Computed values

## Cs₂NiO₃ [C2/m, no. 12]
r²SCAN+U results
site magnetic moment (max.): 1.93 Bohr magnetons
magnetization: 0.00 T
magnetic energy difference ΔE = E_other − EFM (lowest-energy other order): -7 meV per magnetic atom

## CaFe3C [Pm-3m]
DFT (r2SCAN) results
site magnetic moment (max.): 2.34 Bohr magnetons
magnetization: 0.00 T
absolute spin polarisation at the Fermi level: 0.0 %
magnetic energy difference ΔE = E_other − EFM (lowest-energy other order): -23.2 meV per magnetic atom

## CaAlRuO₅ [C2/c, no. 15]
DFT (r2SCAN) results
site magnetic moment (max.): 1.46 Bohr magnetons
magnetization: 0.00 T
magnetic energy difference ΔE = E_other − EFM (lowest-energy other order): -116 meV per magnetic atom

## Mn2Ni3Sb2 [Pn-3m]
DFT (r2SCAN) results
site magnetic moment (max.): 3.88 Bohr magnetons
magnetization: 0.91 T
absolute spin polarisation at the Fermi level: 12 %
magnetic energy difference ΔE = E_other − EFM (lowest-energy other order): 22 meV per magnetic atom

## MnCoSi₄ [Pmmm, no. 47]
DFT (r2SCAN) results
site magnetic moment (max.): 0.49 Bohr magnetons
magnetization: 0.00 T
absolute spin polarisation at the Fermi level: 0.0 %
magnetic energy difference ΔE = E_other − EFM (lowest-energy other order): -3.4 meV per magnetic atom

## La₃DyFe₄O₁₂ [Pm, no. 6]
r²SCAN+U results
remark: 4f moments left out
site magnetic moment (max.): 3.93 Bohr magnetons
magnetization: 0.00 T
magnetic energy difference ΔE = E_other − EFM (lowest-energy other order): -228 meV per magnetic atom

## MnCo [Pm3̄m, no. 221]
DFT (r2SCAN) results
site magnetic moment (max.): 3.02 Bohr magnetons
absolute spin polarisation at the Fermi level: 85 %

## TiCrB₈ [Pmmm, no. 47]
DFT (r2SCAN) results
site magnetic moment (max.): 0.95 Bohr magnetons
magnetization: 0.00 T
absolute spin polarisation at the Fermi level: 0.0 %
magnetic energy difference ΔE = E_other − EFM (lowest-energy other order): -54.5 meV per magnetic atom

## NaMnSi₂O₆ pyroxene
DFT (PBE) results
site magnetic moment (max.): 3.16 Bohr magnetons
magnetization: 0.00 T
magnetic energy difference ΔE = E_other − EFM (lowest-energy other order): -6 meV per magnetic atom

## MnAlSi [Fdd2, no. 43]
DFT (r2SCAN) results
site magnetic moment (max.): 1.69 Bohr magnetons
magnetization: 0.00 T
magnetic energy difference ΔE = E_other − EFM (lowest-energy other order): -247 meV per magnetic atom

## CaCo2Zn3 [P6/mmm]
DFT (r2SCAN) results
site magnetic moment (max.): 1.59 Bohr magnetons
magnetization: 0.00 T
absolute spin polarisation at the Fermi level: 0.0 %
magnetic energy difference ΔE = E_other − EFM (lowest-energy other order): -17 meV per magnetic atom

## MnFe₂Co [F4̄3m, no. 216]
DFT (r2SCAN) results
site magnetic moment (max.): 3.30 Bohr magnetons
magnetization: 2.55 T
absolute spin polarisation at the Fermi level: 74 %
magnetic energy difference ΔE = E_other − EFM (lowest-energy other order): 92 meV per magnetic atom

## NaMnCrI₆ [R3, no. 146]
DFT (r2SCAN) results
site magnetic moment (max.): 4.51 Bohr magnetons
magnetization: 0.30 T
magnetic energy difference ΔE = E_other − EFM (lowest-energy other order): 21 meV per magnetic atom

## Tc3AlC [Pm-3m]
DFT (r2SCAN) results
site magnetic moment (max.): 0.35 Bohr magnetons
magnetization: 0.00 T
absolute spin polarisation at the Fermi level: 0.0 %
magnetic energy difference ΔE = E_other − EFM (lowest-energy other order): -11 meV per magnetic atom

## MnCo6 [R-3]
DFT (r2SCAN) results
site magnetic moment (max.): 3.39 Bohr magnetons
magnetization: 2.11 T
absolute spin polarisation at the Fermi level: 64 %
magnetic energy difference ΔE = E_other − EFM (lowest-energy other order): 98 meV per magnetic atom

## Sc₂Al [I4/mmm, no. 139]
DFT (r2SCAN) results
remark: the magnetic order is undecided
site magnetic moment (max.): 0.41 Bohr magnetons
magnetization: 0.00 T
absolute spin polarisation at the Fermi level: 0.0 %
magnetic energy difference ΔE = E_other − EFM (lowest-energy other order): -4 meV per magnetic atom

## Heusler Ni₂MnIn
DFT (r2SCAN) results
site magnetic moment (max.): 3.85 Bohr magnetons
magnetization: 1.03 T
absolute spin polarisation at the Fermi level: 58 %
magnetic energy difference ΔE = E_other − EFM (lowest-energy other order): 33 meV per magnetic atom
measured: ordered moment 3.7 μB (for Mn, 15 K, XMCD), saturation moment per atom 1.11 μB (L2_1)

## Mn₂SbI [P4mm, no. 99]
r²SCAN+rVV10 results
site magnetic moment (max.): 4.20 Bohr magnetons
magnetization: 0.00 T
magnetic energy difference ΔE = E_other − EFM (lowest-energy other order): -258 meV per magnetic atom

## RuTcI4Cl2 [C2/m]
r²SCAN+rVV10 results
site magnetic moment (max.): 1.82 Bohr magnetons
magnetization: 0.00 T
magnetic energy difference ΔE = E_other − EFM (lowest-energy other order): -22 meV per magnetic atom

## NaNiMnF₆ [P1, no. 1]
r²SCAN+U results
site magnetic moment (max.): 3.33 Bohr magnetons
magnetization: 0.00 T
magnetic energy difference ΔE = E_other − EFM (lowest-energy other order): -24 meV per magnetic atom

## CsTiI₃ [P6₃/mmc, no. 194]
r²SCAN+rVV10 results
site magnetic moment (max.): 1.55 Bohr magnetons
magnetization: 0.00 T
magnetic energy difference ΔE = E_other − EFM (lowest-energy other order): -130 meV per magnetic atom

## Ba₂MnTaO₆ [I4/mmm, no. 139]
DFT (PBE) results
site magnetic moment (max.): 3.11 Bohr magnetons
magnetization: 0.00 T
magnetic energy difference ΔE = E_other − EFM (lowest-energy other order): -21 meV per magnetic atom

## Ba₅Mn₃As₂F₁₀ [P4mm, no. 99]
r²SCAN+U results
site magnetic moment (max.): 4.27 Bohr magnetons
magnetization: 0.15 T
magnetic energy difference ΔE = E_other − EFM (lowest-energy other order): -1537 meV per magnetic atom

## AlCrWO₆ [P4₂nm, no. 102]
r²SCAN+U results
site magnetic moment (max.): 2.40 Bohr magnetons
magnetization: 0.00 T
magnetic energy difference ΔE = E_other − EFM (lowest-energy other order): -3 meV per magnetic atom

## CrNi6Sb [Fm-3m]
DFT (PBE) results
site magnetic moment (max.): 2.51 Bohr magnetons
magnetization: 0.33 T
absolute spin polarisation at the Fermi level: 62 %
magnetic energy difference ΔE = E_other − EFM (lowest-energy other order): 109 meV per magnetic atom

## CaMo2O4 [Fd-3m]
r²SCAN+U results
site magnetic moment (max.): 1.77 Bohr magnetons
magnetization: 0.00 T
magnetic energy difference ΔE = E_other − EFM (lowest-energy other order): -81.3 meV per magnetic atom

## Ni₄S₃Br₂ [R3̄m, no. 166]
r²SCAN+rVV10 results
site magnetic moment (max.): 1.37 Bohr magnetons
magnetization: 0.00 T

## TiVSe₂I₂ [Imm2, no. 44]
r²SCAN+rVV10 results
site magnetic moment (max.): 2.00 Bohr magnetons
magnetization: 0.22 T
magnetic energy difference ΔE = E_other − EFM (lowest-energy other order): 4 meV per magnetic atom

## CsCoS2 [Immm]
r²SCAN+rVV10 results
site magnetic moment (max.): 2.22 Bohr magnetons
magnetization: 0.00 T
magnetic energy difference ΔE = E_other − EFM (lowest-energy other order): -59.4 meV per magnetic atom

## LiAuO₂ [C2/m, no. 12]
DFT (r2SCAN) results
site magnetic moment (max.): 0.52 Bohr magnetons
magnetization: 0.00 T
absolute spin polarisation at the Fermi level: 0.0 %
magnetic energy difference ΔE = E_other − EFM (lowest-energy other order): -15 meV per magnetic atom

## GdMg₄CuAg₄ [P4/m, no. 83]
DFT (r2SCAN) results
site magnetic moment (max.): 7.39 Bohr magnetons
magnetization: 0.49 T
absolute spin polarisation at the Fermi level: 7 %
magnetic energy difference ΔE = E_other − EFM (lowest-energy other order): 17 meV per magnetic atom

## AgTcCl₆ [C2, no. 5]
r²SCAN+rVV10 results
site magnetic moment (max.): 1.69 Bohr magnetons
magnetization: 0.13 T
absolute spin polarisation at the Fermi level: 97 %
magnetic energy difference ΔE = E_other − EFM (lowest-energy other order): 38.2 meV per magnetic atom